MS0 predicts that P on the N site (PN) in tetragonal ZrWN (P4/nmm, No. 129) (1 in every 8 substituted) has an electronic density of states near the Fermi level (within about 0.4 eV) of 0.802 states/eV per atom. HSE predicts that orthorhombic Zn6Se4TeS (C222, No. 21) has a calculated VBM–CBM gap of 2.39 eV. AM05 predicts that orthorhombic Ge3C (Imm2, No. 44) (remark: doubtful: it includes the strain energy of another functional's geometry) has a mixing enthalpy (reference states: Ge and C, both in space group P63/mmc) of 434.3 meV atom⁻¹. GGA-PBEsol predicts that a (100)-oriented slab of Rb2NiH4 (roughly 9 angstroms thick, using the ordered phase's crystallographic axes, outermost hydrogen atoms replaced by fluorine) has a calculated direct band gap of 1.439 eV. HSE predicts that a neutral Cu vacancy defect (VCu) in tetragonal CsCuC2 (P42/mmc, No. 131) (32 atoms per supercell) has a calculated maximum gap around the Fermi energy of 2.237 eV, a calculated gap between the highest occupied and lowest unoccupied levels of 0.466 eV and a net magnetic moment of the simulation cell (spin only) of 1 μ_B. vdW-DF-cx gives monoclinic MgZnGa4Se6Te2 (C2, No. 5) an effective mass of electrons of 0.14 m0. r²SCAN gives Ge on the Ga site (GeGa) (site 3 of 4) in monoclinic CdGa5Al5O16 (Cm, No. 8) (1 in every 5 substituted) (remark: doubtful: the moment doesn't fit the electron count, so bands are partly filled on this k-mesh) a net magnetic moment of the simulation cell (spin only) of 0.875 μ_B and a maximum local spin moment of 0.205 μ_B. GGA-PBEsol predicts that a (110)-oriented orthorhombic CrMn2C surface (Cmcm, No. 63) (5.1 Å thick layer) (remark: doubtful) has a mean nearest-neighbour distance of 2.034 Å, a film thickness (nucleus to nucleus) of 4.730 Å and a minimum atomic pair distance r_min of 1.990 Å. HSE gives an isolated sheet of monoclinic SnSbTe3 (P21/m, No. 11) (2-layer) a WF of 4.99 eV. r²SCAN+SOC gives neutral antisite Pd on the Al sublattice (PdAl) in hexagonal Ta2PdAl3 (P63/mmc, No. 194) (36 atoms per supercell) an electronic density of states near the Fermi level (within about 0.4 eV) of 0.470 states/eV per atom. MS-B86bl predicts that tetragonal FeCoPtNi (I-4m2, No. 119) has a magnetic moment of 1.47 μB/atom. As measured, FeCoPtNi (alloy, Fm-3m) has a saturation moment per atom of 1.452 μB (50 K, isothermal magnetization). HISS gives the (010) surface of CsRbAuP (Ama2) (11.4 Å film) a calculated VBM–CBM gap of 0.00 eV. rVV10 gives a sheet of SiP (R3m) (4 layers) an energy of cleavage of 0.39 J/m^2. HISS predicts that a (001)-oriented monoclinic AgGaOS surface (P21/c, No. 14) (14.6 Å thick layer) has an EA of 4.16 eV. LDA predicts that Ni on the Cu site (NiCu) (next to 3 Ag and 9 Cu) in trigonal Co2AgCu3 (P3m1, No. 156) (16.7% Ni doping) has an electronic density of states near the Fermi level (within about 0.4 eV) of 0.729 states/eV per atom, a spin polarisation near the Fermi level of -37.89 %, a net magnetic moment of the simulation cell (spin only) of 6.415 μ_B and a maximum local spin moment of 1.591 μ_B. r²SCAN+D3(BJ) predicts that orthorhombic NbWSe4 (Pmma, No. 51) has a volume of 21.2 Å³ per atom. HSE gives a (100)-oriented monoclinic Sn5Se5S surface (C2/m, No. 12) (18.3 Å thick layer) a calculated VBM–CBM gap of 0.00 eV. r²SCAN predicts that trigonal Rb2KTaNb2O9 (P3m1, No. 156) has an average electronic part of the relative permittivity of 4.805, a static refractive index n(0) averaged over directions of 2.192 and a birefringence Δn (ne − no) of -0.094. r²SCAN+D4 predicts that a neutral P vacancy (site 5 of 5) in Ga6NP5 (P3m1) (48-atom cell) (remark: doubtful) has a net magnetic moment of the simulation cell (spin only) of 0.333 μ_B and a maximum local spin moment of 0.037 μ_B. vdW-DF2 predicts that Nb on the W site (Nb_W) (site 2 of 2) in orthorhombic W2MoVSe8 (Pmm2, No. 25) (1 in every 4 substituted) has an electronic density of states near the Fermi level (within about 0.4 eV) of 0.575 states/eV per atom. MACE-MPA-0 (machine-learned potential) gives tetragonal RhCu2In (I-4m2, No. 119) a volume of 14.8 Å³ per atom. PET-OMAD-S (machine-learned potential) gives monoclinic Ta2Nb7 (C2/m, No. 12) a minimum optical phonon frequency ω_min at the Γ point (imaginary modes negative) of 76.83 cm^-1. r²SCAN gives As substituting for S (site 2 of 3) in a sheet of WMoS3Se (8.33% As) (remark: doubtful) a WF of 5.64 eV. r²SCAN gives a (100)-oriented tetragonal Na2AgPO4 surface (I-42m, No. 121) (12.1 Å thick layer) a calculated VBM–CBM gap of 1.00 eV.